formula  symmetry  case  measured  functional  remark  result
Hf2Mo  C2/m  -  -  r²SCAN  -  V/N 20 Å³/atom
triclinic ZrHf3O8  P-1, no. 2  -  -  GGA-PBEsol  -  enthalpy of formation -3.6 eV/atom
orthorhombic IrB  Cmcm, no. 63  (010) in-plane biaxial strain of +3%  -  MS2  -  electronic density of states near the Fermi level (within about 0.2 eV) 0.103 states/eV per atom
orthorhombic Ni2Ti4Si3Ge  Amm2, no. 38  -  -  HSE  -  enthalpy of formation -0.7 eV/atom
tetragonal Nb2Si3C5  I-4m2, no. 119  (001) in-plane biaxial strain of -1.2%  -  r²SCAN  -  V/N 12 Å³/atom
purple plague (Al2Au)  -  (111) biaxial strain, ε∥ = +2%, ε⊥ = 0  unstrained Al2Au (Fm-3m): band gap 0 eV (a metal, no gap)  GGA-PBEsol  -  calculated bandgap 0.0 eV
rhombohedral AlGa3BP5  R3m, no. 160  -  -  PET-OMat-S (machine-learned potential)  -  Voigt–Reuss–Hill shear modulus 52.63 GPa; Hill Young's modulus EH 131.1 GPa; elastic tensor component C11 154.5 GPa; elastic tensor component C12 50.31 GPa; elastic tensor component C13 42.21 GPa; elastic tensor component C33 196.3 GPa
trigonal Al3Ga3In2As8  P3m1, no. 156  -  -  r²SCAN+rVV10  -  calculated Eg (direct) 0.753 eV
CdBH5  C2/c  -1.5% biaxial strain in the (001) plane  -  GGA-PBEsol  -  calculated Eg (direct) 2.220 eV
monoclinic Sr5N2Se2  C2/m, no. 12  P = 4 GPa  -  r²SCAN  -  conduction-band effective mass 0.29 m₀
tetragonal RhFe2Cr  I4/mmm, no. 139  -  -  GGA-PBEsol  doubtful  elastic tensor component C12 74.14 GPa; elastic tensor component C13 82.25 GPa; elastic tensor component C33 258.1 GPa; elastic tensor component C44 150.7 GPa; maximum local spin moment 2.095 μB; Hill-averaged Poisson ratio 0.151
TaCr8  I4/mmm  +3.38% shear strain between [100] and [001]  -  r²SCAN  -  electronic density of states near the Fermi level (within about 0.2 eV) 0.558 states/eV per atom; total energy per atom referenced to zero strain 3.745 meV/atom; shear component of the stress tensor 2.955 GPa
CrFe5Pd2  I4/mmm  -  -  GGA-PBEsol  doubtful  enthalpy of formation 0.1 eV/atom
rhombohedral TiMgF6  R-3, no. 148  -  -  r²SCAN  -  calculated Eg (direct) 5.358 eV
tetragonal MnMgSi  P4/nmm, no. 129  -  -  rVV10  -  μ_orb of the most magnetic element 0.032 μB; Hill-averaged Poisson ratio 0.264; longitudinal sound velocity vl (polycrystalline) 6.593 km s⁻¹; shear sound speed (polycrystalline) 3.732 km s⁻¹; Debye temperature derived from elastic moduli 494.9 K
tetragonal AlGaInN3  I4mm, no. 107  -  -  r²SCAN  -  calculated bandgap 0.5 eV
tetragonal Bi2AuAgSr2  P-4m2, no. 115  +2% axial strain in the [100] direction  -  v2-sregTM  -  electronic density of states near the Fermi level (within about 0.2 eV) 0.086 states/eV per atom
half-Heusler BiNiY  F-43m, no. 216  (001) in-plane biaxial strain of -2%  -  HSEsol  doubtful: the run may have ended in a false, metastable or unconverged electronic or spin state  calculated Eg (direct) 1.201 eV
trigonal Sn2Co4Mo3  P-3m1, no. 164  -  -  r²SCAN  -  electronic density of states near the Fermi level (within about 0.2 eV) 0.555 states/eV per atom; spin polarisation in the vicinity of the Fermi level 23.20 %; maximum local spin moment 1.624 μB
CrIrTe  Cmcm  at 2 GPa  -  rVV10  -  V/N 20 Å³/atom
monoclinic Hf2Au4Se5S  Pm, no. 6  -  -  PET-OMat-S (machine-learned potential)  without LO-TO splitting  ω_max(Γ) 312 cm⁻¹
tetragonal FeRhSr2Si2  P-4m2, no. 115  -  -  SevenNet-l3i5 (machine-learned potential)  -  Voigt–Reuss–Hill shear modulus 8.26 GPa; Hill Young's modulus EH 20.06 GPa; elastic tensor component C11 76.35 GPa; elastic tensor component C12 20.89 GPa; elastic tensor component C13 0.33 GPa; elastic tensor component C33 1.47 GPa
hexagonal HfN  P-62m, no. 189  (0001) in-plane biaxial strain of +1.5%  unstrained HfN (Fm-3m): band gap 0 eV (a metal, no gap)  MS2  -  calculated bandgap 0.0 eV
orthorhombic C6H6  Pbca, no. 61  (010) in-plane biaxial strain of +0.75%  unstrained C6H6 (Pbca): volume 10.30 Å³/atom (150 K, diffraction)  r²SCAN+D3(BJ)  -  V/N 9 Å³/atom